γ-Cu2V2O7: calculated and measured properties

Volume
- expt.: 12.24 Å³/atom (diffraction)
- calculated, r²SCAN+U: 12.2 Å³/atom
- calculated, r²SCAN+U+rVV10: 12.73 Å³/atom
- calculated, r2SCAN meta-GGA: 12.14 Å³/atom

Bulk modulus
- expt.: 67 GPa (give or take 8, at room temperature, by x-ray diffraction under pressure, on a single crystal)
- calculated, r²SCAN+U: 82 GPa
- calculated, r²SCAN+U+rVV10: 36 GPa
- calculated, r2SCAN meta-GGA: 77.8 GPa